{"compound": "Hf2 Ni1 Si4 Zr1", "space_group": "Pm", "system": "+1% uniaxial deformation along [010]", "method": "MS2", "D(E) averaged from about 0.2 eV below to about 0.2 eV above EF [states/eV per atom]": 0.473}
{"compound": "V2CSi", "space_group": "R-3m", "method": "PBE", "mean atomic volume [Å^3/atom]": 11.6}
{"compound": "face-centered cubic platinum", "method": "PBE", "incompressibility [GPa]": 246, "experiment": "bulk modulus 278.3 GPa (fcc)"}
{"compound": "Bi1 Li1 O2", "space_group": "P4mm", "method": "PBE+D3(BJ)", "average electron effective mass [mₑ]": 0.50}
{"compound": "In5 Ni6 Pd1", "space_group": "Imm2", "method": "SevenNet-l3i5 (machine-learned potential)", "incompressibility [GPa]": 114}
{"compound": "ordered Ga0.25Al0.75P0.75As0.25", "space_group": "R3m", "system": "+1% uniaxial deformation along [0001]", "method": "PBEsol", "mean transverse strain ε_trans [%]": -0.205}
{"compound": "Co", "space_group": "Fm-3m", "method": "PBE", "mean atomic volume [Å^3/atom]": 10.9, "experiment": "volume 11.13 Å³/atom (291 K, diffraction)"}
{"compound": "Cu1 N2 Rb1 Ta1", "space_group": "P-4m2", "method": "PBE", "mean atomic volume [Å^3/atom]": 18.8}
{"compound": "Ru2 Ti1 W1", "space_group": "P4/mmm", "method": "MACE-MPA-0 (machine-learned potential)", "enthalpy of formation [eV/atom]": -0.29}
{"compound": "thallous iodide", "system": "two-dimensional structure, biaxial in-plane strain ε = +1.5%", "method": "PBEsol", "calculated lowest direct band-gap energy E_dir [eV]": 2.544}
{"compound": "GeSi3", "space_group": "P3m1", "method": "PBEsol", "remark": "doubtful: the gap is so narrow that the bands may be inverted", "average electron effective mass [mₑ]": 0.27}
{"compound": "Mo1 N3 Ta2", "space_group": "P-6m2", "method": "PBEsol", "c33 [GPa]": 758.4, "c44 [GPa]": 170.8, "direction-averaged Drude plasma frequency [eV]": 4.006, "intraband plasma energy for polarisation parallel to the basal plane [eV]": 4.344, "Drude ħω_p (c-axis component) [eV]": 3.225, "(ρλ)_avg over directions [10⁻¹⁶ Ω m²]": 12.16}